Simulation summary

GeBi2S2Te2 (space group Pmm2), at 1 GPa by HSE06 (remark: doubtful: the gap is so narrow that the bands may be crossed or inverted) => calculated smallest direct gap 0.147 eV
trigonal Mo2CsScO8 (space group #164) by PBEsol => calculated smallest direct gap 3.653 eV
trigonal GeSn4S7Se3 (space group #156), on the lattice of ZrSn4S7Se3 by evGW0@PBEsol => calculated smallest direct gap 1.346 eV
Ta2O5 (space group C2/m), +2.4% uniaxial strain along [100] by DD-r²SCANH => calculated smallest direct gap 5.972 eV [experimental value: unstrained Ta2O5 (Amm2): band gap 4.0 eV (powder, diffuse reflectance)]
rhombohedral MgK2Rb2P2 (space group #166), on the lattice of Rb2K2CdP2 by HSE06 => calculated smallest direct gap 1.319 eV
trigonal Mo2W2SeTe7 (space group #156), +2% uniaxial strain along [1-100], other dimensions held by r²SCANh => calculated smallest direct gap 0.904 eV
SrBr2 (space group P63/mmc) by DSH => calculated smallest direct gap 4.980 eV
rhombohedral COSe (space group #160) by TASK => calculated smallest direct gap 5.391 eV
In2Ga3P5 (space group Imm2), +1.6% biaxial strain in the (100) plane, other dimensions held by DD-RSH-CAM => calculated smallest direct gap 1.621 eV [experimental value: Ga0.6In0.4P (alloy, F-43m): optical gap 1.85 eV (continuous film 3-3.5 nm thick on GaP(111), made by In ion implantation and annealing, optical absorption edge extrapolation)]
trigonal Cd6S2SeTe3 (space group #156) by HSE06 => calculated smallest direct gap 0.953 eV
monoclinic C8H18N2Te4 (space group #12) by optB88-vdW => calculated smallest direct gap 1.147 eV
orthorhombic Y4CaSrO8 (space group #38), +2.4% biaxial strain in the (001) plane by DD-r²SCANH => calculated smallest direct gap 5.899 eV